Computed values

PET-MAD-S 1.6 (machine-learned potential) gives TaHfC<sub>2</sub> (tantalum hafnium carbide) (C2/m) a lowest Γ-point phonon frequency excluding acoustic modes (imaginary reported as negative) of 87.14 cm^-1.

DFT (PBE) predicts that silver bifluoride (AgHF<sub>2</sub>) (R-3m) has an orientationally averaged electronic relative permittivity ε<sub>r</sub>,∞ of 2.346 and a zero-frequency electronic refractive index (directional average) of 1.532.

SevenNet-0 (machine-learned potential) predicts that In<sub>3</sub>GaN<sub>4</sub> (indium gallium nitride) (Cc) has a mean atomic volume of 14.9 Å³ per atom.

BLYP gives GaIn<sub>3</sub>NAs<sub>3</sub> (R3m) a mean atomic volume of 27.2 Å³ per atom.

DFT (PBE) predicts that lacunar spinel AlV<sub>4</sub>S<sub>8</sub> (F-43m) has a mean atomic volume of 17.6 Å³ per atom.

DFT (PBE) gives intermetallic Co<sub>4</sub>Al<sub>3</sub>Fe (P4/mmm) (P4/mmm atomic arrangement with 33% mixed pairs) a mean atomic volume of 11.6 Å³ per atom.

PET-OMat-S (machine-learned potential) predicts that Li<sub>4</sub>AuCuSb<sub>2</sub> (lithium gold copper antimonide) (R3m) (+3% biaxial strain in (0001), no Poisson relaxation) has a lowest Γ-point phonon frequency excluding acoustic modes (imaginary reported as negative) of 30.55 cm^-1.

DFT (PBE) predicts that indium arsenide (InAs) (P6<sub>3</sub>mc) (cell parameters taken from InP) has a C<sub>44</sub> of 18.56 GPa, a ν (Hill average) of 0.368, a longitudinal sound velocity v<sub>l</sub> (polycrystalline) of 4.301 km/s, an aggregate shear-wave velocity V<sub>S</sub> of 1.966 km/s and an elastic-constant Debye temperature T<sub>D</sub> of 221.4 K. In the lab, unstrained InAs (F-43m) shows a Poisson's ratio of 0.28 (polycrystal), a longitudinal speed of sound of 4.28 km/s and a transverse speed of sound of 2.35 km/s. In the lab, unstrained InAs (sphalerite, F-43m) shows a Debye temperature of 249 K.

DFT (PBE) predicts that α-Al2O3 (R-3c) has a mean atomic volume of 8.8 Å³ per atom. As measured, it has a volume of 8.50 Å³/atom (diffraction).

DFT (PBEsol) gives InGaN2 (Cm) (-1.5% biaxial strain in the (010) plane) a directionally averaged hole effective mass (harmonic mean) of 0.203 m_0, a strain energy per atom of 5.690 meV atom⁻¹ and a mean in-plane stress σ<sub>∥</sub> (positive = tensile) of -4.426 GPa.

DFT (PBEsol) gives SnSi5Ge5C (Pm) a mean atomic volume of 20.2 Å³ per atom.

non-SCC DFTB (tight binding) gives 2H-SiC (P63mc) (+0.75% biaxial strain in the (0001) plane) a mean atomic volume of 10.7 Å³ per atom. Experimentally, unstrained SiC (P63mc) has a volume of 10.34 Å³/atom (diffraction).